{"formula": "neptunium trichloride", "sg": "P63/m", "case": "ε_[0001] = +1.5%, uniaxial", "xc": "MS0", "net magnetic moment μ [μ_B/atom]": 1.0}
{"formula": "ZnCd3SeTe3", "sg": "Amm2", "xc": "GGA-PBEsol", "E_f [eV atom⁻¹]": -0.4}
{"formula": "Ir1 W3", "sg": "Pm-3n", "xc": "GGA-PBEsol", "E_f [eV atom⁻¹]": 0.0}
{"formula": "As1 Bi2 Cd6 Ti15", "sg": "Fmmm", "xc": "PET-MAD-S 1.6 (machine-learned potential)", "lowest Γ-point phonon frequency excluding acoustic modes (imaginary reported as negative) [1/cm]": 61.20}
{"formula": "ferroelectric orthorhombic hafnia", "xc": "RS-DDH", "calculated min. direct gap [eV]": 6.598, "lab value": "HfO2 (monoclinic, P21/c): smallest direct gap 5.61 eV (powder, 300 K, diffuse reflectance)"}
{"formula": "platinum monoboride", "sg": "I4/mmm", "case": "+3.6% [110]/[001] shear strain", "xc": "HSE", "calculated band gap Eg [eV]": 0.0}
{"formula": "carbon ditelluride", "sg": "Cmce", "xc": "LDA", "remark": "doubtful: it relaxed to a cell whose proportions differ from the given one's by over 8%", "volume [A^3/atom]": 26}
{"formula": "La2Er2In2O", "sg": "I4/mmm", "xc": "SevenNet-l3i5 (machine-learned potential)", "incompressibility [GPa]": 65}
{"formula": "O8 Ta3", "sg": "Pmma", "case": "ε_[010] = -1.5%, uniaxial", "xc": "r²SCAN", "a-axis length [angstrom]": 16.88, "b-axis length [angstrom]": 3.825, "c [angstrom]": 9.057, "density [g/cm³]": 7.618, "average nearest-neighbor distance ⟨dNN⟩ [angstrom]": 1.943, "minimum first-shell distance around O [angstrom]": 1.901, "lab value": "O8 Ta3 (Pmma): a = 16.702, b = 3.84, c = 8.929 Å (diffraction, on the paper's own axes)"}
{"formula": "As2 Ni11 Sb1", "sg": "Amm2", "xc": "GGA-PBE", "E_f [eV atom⁻¹]": -0.1}
{"formula": "thionyl dichloride", "sg": "P21/m", "xc": "r²SCAN+D4", "calculated min. direct gap [eV]": 3.928}
{"formula": "CsRbK2Pt2Te4", "sg": "C2", "case": "+0.5% biaxial strain in the (010) plane", "xc": "DD-r²SCANH+SOC", "calculated min. direct gap [eV]": 2.370}